RPBE run on In2AsS (space group P4/mmm, tetragonal), (110) surface plane finished: ΔE_ads of undissociated H2O at the RPBE level = -0.14 eV
r2SCAN meta-GGA run on Mg2Ir5GeB2 (space group P4/mbm) finished: shear modulus G = 115 GPa, Young's modulus = 298 GPa
r2SCAN meta-GGA run on Zr4MoZn3 (space group P4/mmm, tetragonal) finished: total magnetic moment per atom = 0.00 Bohr magnetons per atom
HSE06 hybrid DFT run on cotunnite HfO2 finished: theoretical E_g = 4.98 eV; vs measured: HfO2 (monoclinic, P21/c): band gap 5.7 eV
r²SCAN+rVV10 run on BaCd3Ga (space group I4mm, tetragonal) finished: K_0 = 47 GPa
HSE06 hybrid DFT run on La10Bi8O27 (space group P1, triclinic) finished: theoretical direct gap E_g^dir = 2.22 eV
r2SCAN meta-GGA run on CoAl5 (space group I4/mcm, tetragonal) finished: total magnetic moment per atom = 0.00 Bohr magnetons per atom
r²SCAN+rVV10 run on SrPd2In (space group Pna21, orthorhombic) finished: heat of formation = -0.68 eV/atom
r2SCAN meta-GGA run on Li2PtO2 (space group Immm, orthorhombic) finished: heat of formation = -1.47 eV/atom
r2SCAN meta-GGA run on LaTaSi3 (space group P63/mmc, hexagonal), (10-11) surface plane finished: surface energy γ = 1.55 J/m2
r2SCAN meta-GGA run on A15 Ti3Ir, (110) surface plane finished: surface energy γ = 2.18 J/m2
r2SCAN meta-GGA run on chalcopyrite CdSnSb2 finished: heat of formation = -0.09 eV/atom
DD-r²SCANH with spin-orbit coupling run on Cd2ZnSe3 (space group Cmc21, orthorhombic) finished: theoretical E_g = 1.98 eV; vs measured: Cd2ZnSe3 (alloy, P63mc): band gap 1.99 eV (295 K, photoluminescence)
r2SCAN meta-GGA run on Cu2In2Se3S (space group C2), (001) surface finished: surface energy γ = 0.45 J/m2
r²SCAN+U run on perovskite GdMnO3 finished: heat of formation = -2.98 eV/atom
r2SCAN meta-GGA run on Cu6Al5 (space group Cmm2), (111) surface finished: surface energy γ = 1.46 J/m2